DFT results

| crystal | symmetry | system | observed | functional | result |
|---|---|---|---|---|---|
| In2Te3Se2 | C2/m | - | - | r2SCAN+rVV10 | calculated VBM–CBM gap 1.28 eV |
| CaAl2O4-II | - | - | volume 12.73 Å³/atom (diffraction) | r2SCAN, at 300 K with vibrations | equilibrium volume at 300 K (r2SCAN + phonons) 12.64 Å^3/atom |
| ullmannite-type BiIrSe | - | - | - | r2SCAN with the gap of HSE06, with independent particles | film k at 365 nm 2.69; real part of the film's complex refractive index at 365 nm 3.62 |
| LaSbSiO6 | P2_1/m | - | - | HSE06 | calculated VBM–CBM gap 4.36 eV |
| PtAuTe4 | P-3m1 | - | - | r2SCAN+rVV10 | magnetic moment 0.00 μB per atom |
| Ag2MgSiSe4 | I-42m | - | - | strained cells' stresses (r2SCAN+rVV10) | longitudinal (P-wave) modulus fed into AMSET 75 GPa |
| Nd2Zn6PbGe2 | Amm2 | (011)-oriented surface | - | r2SCAN | surface energy γ 0.89 J/m2 |
| Ga3S4 | Fd-3m | spin-orbit: if heavy | - | isotropic Eliashberg theory in r2SCAN | isotropic Migdal–Eliashberg critical temperature 1.6 K |
| TaW4Ru | P4mm | - | - | revTPSS | heat of formation -0.02 eV/atom |
| Ti4N5 | Cmcm | - | - | r2SCAN | ρ 4.94 g/cm3; energy of cohesion 6.45 eV/atom; density of states at the Fermi level 0.24 per eV per atom |
| ClO3F | R3m | - | ClO3F (tetragonal): density 2.19 g/cm³ (powder, low-temperature solid) | r2SCAN+rVV10 | ρ 2.17 g/cm3; energy relative to competing phases 103 meV/atom; energy of cohesion 2.28 eV/atom |
| CdBeTe2 | P-4m2 | carriers: holes | - | a model fitted to full electron-phonon transport (PBEsol, on bands fitted to HSE06's, with spin-orbit coupling) | maximum p-type power factor (direction-averaged, from a model fitted to full matrix elements) 6.7 μW/(cm K²) |
| Mg2TeS | Pna21 | - | - | r2SCAN | ion-clamped dielectric constant 4.52 |
| Ag2ZnSnS4 | I-4 | - | - | r2SCAN's harmonic phonons | band-gap ZPR (fixed lattice, r2SCAN phonons) -65 meV; band gap renormalization at 300 K (fixed lattice, r2SCAN phonons) -66 meV |
| Ti4NbC3N2 | Immm | (001)-oriented surface | - | r2SCAN | work function 3.32 eV |
| trirutile ZnSb2O6 | - | - | - | HSE06 | magnetic moment 0.00 μB per atom |
| Zr3Ru2CuIn3 | P-62m | (30-32) surface | - | r2SCAN | surface energy γ 1.60 J/m2 |
| KBa2CrMo2O9 | P-3m1 | - | - | r2SCAN | magnetic moment 0.07 μB per atom |
| LiSe | C2/m | - | - | r2SCAN+D4 | heat of formation -0.96 eV/atom |
| MgMnNiAl | F-43m | - | - | r2SCAN | bulk modulus K 109 GPa |
| Tl2BeSiS4 | C2 | - | - | r2SCAN with independent particles and HSE06's gap, at 589 nm | double refraction at 589 nm (if that is longer than the direct-gap wavelength) 0.087; refractive index n at 589 nm (below the direct band gap) 2.52 |
| ScSbTe2I2 | C2/m | (100) surface | - | r2SCAN+D4 | surface energy γ 0.13 J/m2 |
| stannite Cu2CdSiTe4 | - | temperature: 300 | - | derived from AMSET without the carriers' screening of phonons (r2SCAN's bands fitted to HSE06's, with spin-orbit coupling), and from the phonons' Boltzmann equation (r2SCAN) | n-type zT_max at 600 K with κ_lat extrapolated from 300 K 0.46 |
| AgHg3Ti3NbO12 | R-3 | - | - | HSE06 | calculated VBM–CBM gap 3.35 eV |
| HfTiMoC3 | R-3m | - | - | r2SCAN | volume per atom 10.9 Å^3/atom |
| CaCo2B2 | Fddd | - | - | r2SCAN | magnetic moment 0.00 μB per atom |
| rhombohedral Cr2S3 | - | - | density 3.92 g/cm³ (rhombohedral, theoretical density); Cr2S3 (phase not stated): cohesive energy 4.05 eV per atom (heats of formation) | r2SCAN | ρ 3.86 g/cm3; energy relative to competing phases -53 meV/atom; energy of cohesion 4.20 eV/atom |
| Mg5In6 | C2/m | (010)-oriented surface | - | r2SCAN | work function 3.97 eV |
| CoAu2AlO4 | P-3m1 | - | - | r2SCAN | heat of formation -1.51 eV/atom |
| Pt6Si5 | P2_1/m | (102)-oriented surface | - | r2SCAN | work function 4.95 eV |
| hexagonal Sb2Te | - | (01-12)-oriented surface | - | r2SCAN+D4 | surface energy γ 0.43 J/m2 |
| MgSn3Sb3Te | Pm-3m | - | - | r2SCAN+rVV10 | heat of formation -0.08 eV/atom |